Calculated properties

| Formula | Space group | System | Method | Volume [Å³ per atom] | expt. |
|---|---|---|---|---|---|
| orthorhombic praseodymium iron cobalt silicide Pr₂Fe₃Co₆Si₉ | No. 65 | - | r2SCAN | 13.2 | - |
| Ti3Fe5Si2 | P4/mbm | - | r2SCAN | 12.9 | - |
| orthorhombic copper(II) pyrophosphate (Cu₂P₂O₇) | No. 44 | - | r2SCAN | 13.8 | Cu2P2O7 (C2/m): volume = 10.91 Å³/atom (diffraction) |
| rhombohedral cesium gold thallium antimonide CsAu₃Tl₂Sb₂ | No. 166 | non-spin-polarized | r2SCAN+rVV10 | 29.5 | - |
| orthorhombic gold monobromide (AuBr) | No. 67 | - | r2SCAN+D4 | 28.2 | AuBr (I41/amd): volume = 27.85 Å³/atom (diffraction) |
| rock-salt lanthanum monotelluride | - | - | r2SCAN | 34.2 | volume = 33.32 Å³/atom (diffraction) |
| Y(NH2)Te | Pnma | - | r2SCAN+rVV10 | 16.8 | - |
| cubic cobalt antimony sulfide (CoSbS) | No. 198 | - | r2SCAN+rVV10 | 16.3 | CoSbS (Pmn21): volume = 17.15 Å³/atom (diffraction) |
| Tl2CdSnSe4 | P4/nbm | - | r2SCAN+rVV10 | 27.8 | - |
| tetragonal YTOS (Y₂Ti₂O₅S₂) | No. 139 | - | r2SCAN | 14.9 | - |
| KZnP | P63/mmc | - | LAK | 24.6 | volume = 24.48 Å³/atom (diffraction) |
| orthorhombic tungsten osmium boride WOsB₄ | No. 51 | - | r2SCAN | 9.2 | - |
| rhombohedral bismuth gold sulfide BiAuS₂ | No. 166 | - | r2SCAN | 21.8 | - |
| tetragonal calcium rhodium phosphide CaRh₄P₃ | No. 123 | - | r2SCAN | 15.0 | - |
| orthorhombic intermetallic Fe₂MnGa | No. 63 | - | r2SCAN | 12.8 | - |
| monoclinic lanthanum nickel boride La₂Ni₅B₄ | No. 12 | - | PBE | 12.8 | volume = 12.73 Å³/atom (diffraction) |
| rhombohedral AgP₃Se₆ | No. 146 | - | optB86b-vdW | 23.5 | - |
| CsKF2 | Fd-3m | - | HSE06 | 23.4 | - |
| tetragonal intermetallic CoCu₂Al₂ | No. 139 | - | r2SCAN | 11.9 | - |
| hexagonal strontium magnesium oxide SrMgO₂ | No. 194 | - | PBE | 13.2 | - |
| hexagonal intermetallic SmBi₃ | No. 194 | - | r2SCAN+rVV10 | 30.2 | - |
| SiC | P-6m2 | - | PBE | 10.7 | SiC (24-layer polytype, R3m): volume = 10.37 Å³/atom (diffraction) |
| tetragonal Ba₂ScO₃I | No. 129 | - | r2SCAN+rVV10 | 21.3 | - |
| orthorhombic vanadium dioxide (VO₂) | No. 74 | - | r2SCAN+U | 11.0 | VO2 (P21/c): volume = 9.79 Å³/atom (diffraction) |
| cubic rubidium scandium chromium fluoride Rb₂ScCrF₆ | No. 225 | - | r2SCAN+U | 16.5 | - |
| tetragonal sodium bismuth palladium fluoride NaBiPd₂F₈ | No. 97 | - | r2SCAN+rVV10 | 13.5 | - |
| tetragonal lithium lanthanum oxide LiLaO₂ | No. 123 | - | r2SCAN+rVV10 | 12.8 | - |
| hexagonal calcium platinum beryllium boride Ca₂Pt₉Be₄B₂ | No. 191 | - | PBE | 15.5 | - |
| cubic manganese cobalt phosphide MnCoP | No. 216 | - | PBE | 12.8 | MnCoP (Pnma): volume = 11.63 Å³/atom (diffraction) |
| CuCrO4 | Cmcm | - | r2SCANh | 11.7 | - |
| monoclinic zinc chromium fluoride ZnCrF₄ | No. 12 | - | r2SCAN+U | 12.2 | - |
| orthorhombic potassium copper thorium sulfide KCuThS₃ | No. 63 | - | PBEsol | 24.3 | - |